{"formula": "triclinic Sr5V2Cr3O14", "sg": "P1, triclinic", "xc": "r2SCAN", "largest spin moment on one atom [μB]": 2.740}
{"formula": "rhombohedral GaFeO3", "sg": "R-3, rhombohedral", "expt.": "GaFeO3 (Pna21): ordered moment 3.9 μB (for Fe, Fe1 site)", "xc": "PBE", "largest spin moment on one atom [μB]": 4.098}
{"formula": "cubic CuAlCr4S8", "sg": "F-43m, cubic", "expt.": "ordered moment 2.2 μB (for Cr, 2 K, powder neutron diffraction)", "xc": "PBEsol", "largest spin moment on one atom [μB]": 3.041}
{"formula": "CrGeTe3", "case": "two-dimensional crystal", "xc": "HSE03", "largest spin moment on one atom [μB]": 3.374}
{"formula": "cubic W6Ni6C", "sg": "Fd-3m, cubic", "xc": "PBE", "largest spin moment on one atom [μB]": 0.000}
{"formula": "Ca2Co2SiO7", "sg": "P-421m", "xc": "r2SCAN", "largest spin moment on one atom [μB]": 2.890}
{"formula": "monoclinic AgCuCr2O4", "sg": "C2/m, monoclinic", "case": "shear strain of +6.75% between the [100] and [010] directions", "xc": "WC+U", "largest spin moment on one atom [μB]": 2.684}
{"formula": "Li3Ga2FeS6", "case": "two-dimensional crystal", "xc": "HSE06", "remark": "not the ground state", "largest spin moment on one atom [μB]": 3.783}
{"formula": "tetragonal YCo9Al2", "sg": "I41/amd, tetragonal", "xc": "PBE", "largest spin moment on one atom [μB]": 1.300}
{"formula": "monoclinic MgMnS2", "sg": "Cm, monoclinic", "xc": "PBEsol", "remark": "not the ground state", "largest spin moment on one atom [μB]": 4.226}
{"formula": "trigonal CeOTe", "sg": "P3m1, trigonal", "xc": "LDA", "largest spin moment on one atom [μB]": 0.138}
{"formula": "FeSO4", "sg": "Pnma", "case": "+1% uniaxial strain along [001]", "expt.": "unstrained FeSO4 (CrVO4 type, Cmcm): ordered moment 4.1 μB (for Fe)", "xc": "PBEsol", "largest spin moment on one atom [μB]": 3.595, "energy relative to the unstrained cell [meV/atom]": 0.222, "uniaxial stress, positive in tension [GPa]": 0.837}